Simulation summary

With r2SCAN, we obtain for Fe2IrNi8 [C2/m] a logarithmic derivative of the magnetic moment with respect to volume of 0.60 and a bulk modulus of elasticity of 220 GPa. With r2SCAN, we obtain for MoCoP [P-62m] a logarithmic derivative of the magnetic moment with respect to volume of 10.3 and a bulk modulus of elasticity of 267 GPa. With r2SCAN, we obtain for Al3B2Fe4 [P4/mmm] a logarithmic derivative of the magnetic moment with respect to volume of 4.71 and a bulk modulus of elasticity of 188 GPa. Calculations on CoGe3Zr4 [Pm] with r2SCAN yield a logarithmic derivative of the magnetic moment with respect to volume of 1.86 and a bulk modulus of elasticity of 133 GPa. With r2SCAN, we obtain for PdCrO4 [I41md] a logarithmic derivative of the magnetic moment with respect to volume of 0.77 and a bulk modulus of elasticity of 243 GPa. Calculations on Cu2RhSc8 [C2/m] with r2SCAN yield a logarithmic derivative of the magnetic moment with respect to volume of 0.97 and a bulk modulus of elasticity of 78.7 GPa. With r2SCAN, we obtain for Tb2Co3Si5 [Ibam] (remark: 4f moments left out) a logarithmic derivative of the magnetic moment with respect to volume of 3.48 and a bulk modulus of elasticity of 148 GPa. With r2SCAN, we obtain for ScZrInAl [P4mm] a logarithmic derivative of the magnetic moment with respect to volume of 2.71 and a bulk modulus of elasticity of 88.2 GPa. With r2SCAN, we obtain for Al3Sb3Sc10 [P-62m] a logarithmic derivative of the magnetic moment with respect to volume of 7.17 and a bulk modulus of elasticity of 75.8 GPa. Calculations on Fe4P2Zr [P42/mnm] with r2SCAN yield a logarithmic derivative of the magnetic moment with respect to volume of 1.24 and a bulk modulus of elasticity of 154 GPa. With r2SCAN, we obtain for FeMn4Zr5 [P4/mmm] a logarithmic derivative of the magnetic moment with respect to volume of 1.01 and a bulk modulus of elasticity of 80.8 GPa. Calculations on Fe5Si3 [Cmmm] with r2SCAN yield a logarithmic derivative of the magnetic moment with respect to volume of 1.74 and a bulk modulus of elasticity of 250 GPa. As measured, Fe5Si3 (P63/mcm) has a bulk modulus of 172 GPa (Synchrotron XRD to 96 GPa).